vdW-DF-cx predicts that a (110)-oriented tetragonal TiNb surface (space group P4/mmm) (thickness t = 12.1 Å) has a density of states N(E) averaged over approximately E_F ± 0.2 eV of 1.525 states/eV per atom.
DFT-PBEsol predicts that the (110) surface of Ti2NbRh3 (space group P4/mmm) (8.2 Å film) has a density of states N(E) averaged over approximately E_F ± 0.2 eV of 0.923 states/eV per atom.
DFT-HSE06 predicts that trigonal Co2Ga2Sn (space group P-3m1) has a density of states N(E) averaged over approximately E_F ± 0.2 eV of 0.473 states/eV per atom.
BEEF-vdW gives orthorhombic Sc5SbSe4 (space group Immm) a density of states N(E) averaged over approximately E_F ± 0.2 eV of 0.606 states/eV per atom.
As measured, FeGe (P6/mmm) has an ordered moment of 1.6 μB (single crystal, for Fe, 4.2 K, single-crystal neutron diffraction). DFT (LDA) gives hexagonal FeGe (space group P6/mmm) a density of states N(E) averaged over approximately E_F ± 0.2 eV of 0.878 states/eV per atom, a DOS spin polarization near E_F of -64.44 % and a largest on-site spin moment of 1.190 Bohr magnetons.
DFT-r2SCAN predicts that a (010)-oriented orthorhombic LaRh6In5 surface (space group Cmmm) (thickness t = 6.8 Å) (remark: doubtful) has a density of states N(E) averaged over approximately E_F ± 0.2 eV of 0.617 states/eV per atom.
HSE03 predicts that a (010)-oriented orthorhombic MgNiIn surface (space group Pnma) (thickness t = 6.4 Å) (remark: doubtful) has a density of states N(E) averaged over approximately E_F ± 0.2 eV of 0.561 states/eV per atom.
DFT-HSE06 gives a (110)-oriented tetragonal YSc2Ir3 surface (space group P4/mmm) (thickness t = 6.8 Å) (remark: doubtful) a density of states N(E) averaged over approximately E_F ± 0.2 eV of 0.362 states/eV per atom.
SCAN+rVV10 gives tetragonal BaPdP (space group I41md) a density of states N(E) averaged over approximately E_F ± 0.2 eV of 0.570 states/eV per atom.
DFT-PBEsol predicts that a (11-20)-oriented rhombohedral FeCo3Ni4 surface (space group R3m) (thickness t = 4.9 Å) has a density of states N(E) averaged over approximately E_F ± 0.2 eV of 1.303 states/eV per atom, a DOS spin polarization near E_F of -74.23 % and a largest on-site spin moment of 2.953 Bohr magnetons.
DFT-HSE06 gives a (110)-oriented tetragonal Mg3Sc4Rh surface (space group P4/mmm) (thickness t = 6.9 Å) a density of states N(E) averaged over approximately E_F ± 0.2 eV of 0.619 states/eV per atom.
AM05 gives a (111)-oriented cubic Ti6Ga2C surface (space group Fm-3m) (thickness t = 18.7 Å) a density of states N(E) averaged over approximately E_F ± 0.2 eV of 1.372 states/eV per atom, a DOS spin polarization near E_F of 2.55 % and a largest on-site spin moment of 0.721 Bohr magnetons.